Simulation summary

Crystal & Space group & Case & Method & Result & experiment \\
\hline
Au₂P₂Se₃O & #8 & - & HSE06+D3(BJ) & bulk elastic modulus 41 GPa & - \\
HfNbMn₂ & #123 & - & PET-OMat-S (machine-learned potential) & Hill shear modulus 65.97 GPa; Hill-averaged Young's modulus 175.3 GPa; C11 318.3 GPa; C12 96.80 GPa; C13 96.92 GPa; C33 315.1 GPa & - \\
VCrPt₄ & #47 & -1.5% uniaxial strain along [010] & DFT (PBEsol) & N(E) within ~0.2 eV of EF 0.773 states/eV per atom; spin polarisation near the Fermi level 10.50 %; max. atomic spin moment ms 1.044 Bohr magnetons; elastic strain energy 2.330 meV/atom; tension-positive uniaxial stress -3.465 GPa & - \\
LaCuSi & P63/mmc & - & DFT (r2SCAN) & lowest zone-center optical phonon frequency (negative if imaginary) 81.12 cm^-1 & - \\
wolframite-type scandium orthoniobate & #13 & - & GW (G0W0@r²SCAN) & theoretical smallest direct gap 5.312 eV & band gap = 4.8 eV (monoclinic wolframite-type, powder, UV-vis diffuse reflectance) \\
Li2YAlO4 & I-42m & on the lattice of Li2LaAlO4 & hybrid DFT (HSE06) & theoretical smallest direct gap 6.319 eV & - \\
CaFe₂Al₃ & #123 & +3.38% shear strain between [110] and [001] & hybrid DFT (HSE06) & N(E) within ~0.2 eV of EF 0.239 states/eV per atom; spin polarisation near the Fermi level 1.58 %; max. atomic spin moment ms 2.771 Bohr magnetons; elastic strain energy 3.054 meV/atom; shear stress component 1.784 GPa & - \\
Sc₂Li & #11 & - & DFT (r2SCAN) & N(E) within ~0.4 eV of EF 1.272 states/eV per atom; maximum zone-centre vibrational frequency of the computational cell 342.9 cm^-1 & - \\